First-principles data

| formula | symmetry | system | theory | remark | result | measured |
|---|---|---|---|---|---|---|
| MoTaS4 | P-6m2 | - | r2SCAN meta-GGA | - | electronic density of states near the Fermi level (within about 0.2 eV) 0.375 states/eV per atom | - |
| Sc2In3AlN6 | Cm | - | MACE-MPA-0 (machine-learned potential) | - | ΔE_f -0.65 eV atom⁻¹ | - |
| Li2TaNbO6 | R3 | at 1.5 GPa | DFT (PBEsol) | doubtful | effective mass of electrons 1.23 m_e | - |
| NbWTe4 | P-6m2 | - | DFT (PBE) | doubtful: it includes the strain energy of another functional's geometry | ΔE_f -0.24 eV atom⁻¹ | - |
| Ta2Nb2AsP3 | C2 | - | DFT (PBEsol) | - | atomic volume 15.9 Å3/atom | - |
| CdZn2In2O6 | R3m | - | DFT (PBEsol) | - | computed band gap 0.22 eV | - |
| InGa3Al2N6 | P-4m2 | -1.5% biaxial strain in the (001) plane | HSE06@PBE | - | computed band gap 2.50 eV | - |
| CdZn5S6 | R3m | - | DFT (PBEsol) | - | atomic volume 20.1 Å3/atom | - |
| RuCo4Si10 | Immm | - | GFN1-xTB (tight binding) | - | atomic volume 14.2 Å3/atom | - |
| MgCd2Te3 | P3m1 | - | DFT (PBEsol) | - | crystal density 5.153 g/cm^3; mean nearest-neighbor separation 2.799 Å; lattice parameter along the a axis 4.584 Å; lattice constant c 11.19 Å; mean Mg-site bond distance (CN = 4) 2.790 Å | - |
| ZrSiO4 | R-3m | - | WC | - | atomic volume 22.8 Å3/atom | ZrSiO4 (I41/amd): volume 10.94 Å³/atom (diffraction) |
| Li3Ge | Fm-3m | - | RPBE | doubtful | electronic density of states near the Fermi level (within about 0.2 eV) 0.344 states/eV per atom | - |
| ScZr2C3 | I4/mmm | - | CHGNet 0.3.0 (machine-learned potential) | - | atomic volume 13.1 Å3/atom | - |
| Sn2GeSiO8 | Pm | -0.75% biaxial strain in the (001) plane | rigid-ion Morse (force field) | - | atomic volume 10.3 Å3/atom | - |
| Ti2CGe MAX phase | P63/mmc | -0.75% uniaxial strain along [0001] | DFT (PBEsol) | doubtful | Fermi-level density of states 0.389 states/eV per atom | - |
| Tl2VCS | P-6m2 | - | SevenNet-0 (machine-learned potential) | - | ΔE_f 0.33 eV atom⁻¹ | - |